Compound  Space group  Case  Functional  Volume [Å³/atom]  experiment
LuBiAl₂O₆  P4/mmm  -  DFT (PBEsol)  10.2  -
Si3GeAs4SeO  P1  -  DFT (PBE)  24.6  -
YScAlN₃  Amm2  -  MACE-MPA-0 (machine-learned potential)  12.2  -
B1 LaAs  -  -  PBE+D3(BJ)  28.7  volume 29.09 Å³/atom (diffraction)
Ni3Ga2Sn2  Cm  -  MACE-MPA-0 (machine-learned potential)  16.5  -
ZnIn₂SnO₆  P-6m2  at 1.5 GPa  DFT (PBEsol)  12.6  -
InGaSb2  P3m1  -  PET-OMat-S (machine-learned potential)  33.4  -
Sn3Ge4Se7  C2/m  -  DFT (PBE)  24.8  -
GeSn₇  P-43m  uniaxially strained by -1.6% along [110]  GFN1-xTB (tight binding)  32.5  -
ZnO  P4₂/mmc  -  DFT (PBE)  12.4  ZnO (P63mc): volume 11.90 Å³/atom (293 K, diffraction)
Sr₂HfZrO₆  P4/mmm  -  PET-OMat-S+D3(BJ) (machine-learned potential)  14.1  -
Sr₂MgIrO₆  Fm-3m  ε_biax = +1% in the (111) plane  DFT (PBE)  12.7  -